Computed values

Compound & Space group & Functional & Remark & V/N [Å3/atom] & lab value \\
\hline
H$_{2}$O$_{6}$P$_{2}$Zr & P$\bar{3}$, no. 147 & PET-OMat-S+D3(BJ) (machine-learned potential) & - & 12.4 & H2O6P2Zr (P-3m1): volume 12.89 Å³/atom (diffraction) \\
ZnHgV2O7 & C2 & PET-OMAD-S (machine-learned potential) & - & 13.1 & - \\
AlCu$_{2}$InS$_{4}$ & I$\bar{4}$2m, no. 121 & PET-MAD-S 1.6 (machine-learned potential) & - & 19.7 & - \\
BiP$_{3}$Sb$_{2}$Sc$_{6}$ & C2/m, no. 12 & PET-MAD-S 1.6 (machine-learned potential) & - & 22.1 & - \\
F$_{6}$LiNaTi & P312, no. 149 & DFT-PBEsol & - & 11.5 & - \\
Cl$_{6}$LiRbSn & P312, no. 149 & DFT-HSE06 & - & 30.6 & - \\
AlAs$_{4}$GaMgSn & I$\bar{4}$, no. 82 & DFT-PBEsol & - & 25.1 & - \\
CuO$_{3}$Sr$_{2}$ & Immm, no. 71 & vdW-DF-C09 & - & 14.3 & volume 14.54 Å³/atom (diffraction) \\
ScCo2 & P63/mmc & DFT-PBEsol & - & 12.9 & ScCo2 (Fd-3m): volume 13.63 Å³/atom (diffraction) \\
AgAs$_{3}$Ge$_{2}$ & Cc, no. 9 & MACE-MPA-0 (machine-learned potential) & - & 24.5 & - \\
SnTi$_{2}$ & I4/mmm, no. 139 & MACE-MPA-0 (machine-learned potential) & - & 18.3 & SnTi2 (P63/mmc): volume 17.81 Å³/atom (diffraction) \\
AgAu$_{2}$CuIn & R3m, no. 160 & DFT-PBEsol & - & 16.9 & - \\
AlCoLa & P2$_{1}$/c, no. 14 & SevenNet-l3i5 (machine-learned potential) & - & 20.8 & - \\
AlCr$_{4}$Fe$_{8}$Ga$_{3}$ & P$\bar{4}$3m, no. 215 & optPBE-vdW & doubtful & 12.3 & - \\
O$_{4}$VW & P$\bar{4}$2$_{1}$m, no. 113 & DFT-PBEsol & - & 10.3 & - \\
Zr3RuRh2 & P-3m1 & PET-OMAD-S (machine-learned potential) & - & 17.1 & - \\
ordered PbSe$_{0.5}$Te$_{0.5}$ & Pmm2, no. 25 & DFT-r2SCAN & - & 32.8 & - \\
VCl2I & Cmcm & DFT (LDA) & - & 25.0 & - \\
BeTe & F$\bar{4}$3m, no. 216 & DFT-r2SCAN & - & 22.7 & - \\
MnSn$_{4}$Te$_{5}$ & I4, no. 79 & PET-OMat-S (machine-learned potential) & not the ground state & 31.5 & - \\
LaBrI2 & Cmcm & r2SCAN+D3(BJ) & - & 37.3 & - \\
Cu$_{2}$HfS$_{2}$Se & P2$_{1}$/m, no. 11 & PET-MAD-S 1.6 (machine-learned potential) & - & 20.2 & - \\
Ge$_{5}$Si & P2$_{1}$/m, no. 11 & DFT-PBEsol & - & 22.3 & - \\
chalcopyrite As$_{2}$CdSi & - & mBEEF & - & 23.9 & - \\